{"compound": "monoclinic Mg2Cd", "space_group": "C2/c", "method": "r²SCAN", "average distance from the Cd site to its 10 nearest neighbors [Å]": 3.099}
{"compound": "tetragonal Ta2NbIn", "space_group": "P4/mmm", "method": "OFR2", "DOS within ~0.2 eV of EF [states/eV per atom]": 0.554}
{"compound": "CuInS2", "space_group": "R3m", "method": "WC", "atomic volume [Å³/atom]": 21.1, "lab value": "CuInS2 (I-42d): volume = 21.22 Å³/atom (diffraction)"}
{"compound": "monoclinic Y2Ge2O7 (yttrium pyrogermanate)", "space_group": "P21/m", "method": "LDA", "remark": "doubtful: it includes the strain energy of another functional's geometry", "ΔHf [eV atom⁻¹]": -2.89}
{"compound": "MgCaGe2P4", "space_group": "I-4", "method": "PET-OMat-S (machine-learned potential)", "remark": "doubtful: the cell is unstable against strain in DFT", "compression modulus [GPa]": 47}
{"compound": "rhombohedral Sn3Te4", "space_group": "R-3m", "method": "LDA", "remark": "doubtful: it includes the strain energy of another functional's geometry", "ΔHf [eV atom⁻¹]": -0.22}
{"compound": "Zr4N3O", "space_group": "Cmmm", "method": "GGA-PBEsol", "atomic volume [Å³/atom]": 11.8}
{"compound": "trigonal SrSc2TiO6", "space_group": "P-3m1", "method": "DD-r2SCANH", "calculated bandgap [eV]": 3.82}
{"compound": "orthorhombic SrHfO3 (strontium hafnate)", "space_group": "Cmcm", "method": "GGA-PBEsol", "remark": "without LO-TO splitting", "highest Γ-point phonon frequency [1/cm]": 810}
{"compound": "orthorhombic AgNiIn2Bi2", "space_group": "F222", "method": "PBEsol+SOC", "DOS within ~0.2 eV of EF [states/eV per atom]": 0.479}
{"compound": "monoclinic Cu2CdGeSeSTe2", "space_group": "Cm", "method": "r²SCAN", "ΔHf [eV atom⁻¹]": -0.32}
{"compound": "tetragonal Pb2Si3C4Ge", "space_group": "I-4m2", "method": "r²SCAN", "remark": "without LO-TO splitting", "highest Γ-point phonon frequency [1/cm]": 671}
{"compound": "monoclinic Mg2CdHgSe4", "space_group": "Pm", "method": "SevenNet-0 (machine-learned potential)", "remark": "without LO-TO splitting", "highest Γ-point phonon frequency [1/cm]": 259}
{"compound": "monoclinic Pb4STe3", "space_group": "C2/m", "method": "sX-LDA", "calculated bandgap [eV]": 0.86}
{"compound": "triclinic Sc2TaNbO8", "space_group": "P-1", "method": "SevenNet-0+D3(BJ) (machine-learned potential)", "GH [GPa]": 81.83, "VRH Young's modulus [GPa]": 215.5, "highest Γ-point phonon frequency of the simulation cell [1/cm]": 804.4, "ν_VRH": 0.317, "longitudinal acoustic velocity (polycrystalline average) [km s⁻¹]": 7.359, "transverse wave speed cT in a polycrystalline solid [km s⁻¹]": 3.809}
{"compound": "monoclinic Ge4S2SeTe", "space_group": "Cm", "system": "at 2 gigapascals", "method": "GGA-PBEsol", "remark": "without LO-TO splitting", "highest Γ-point phonon frequency [1/cm]": 260}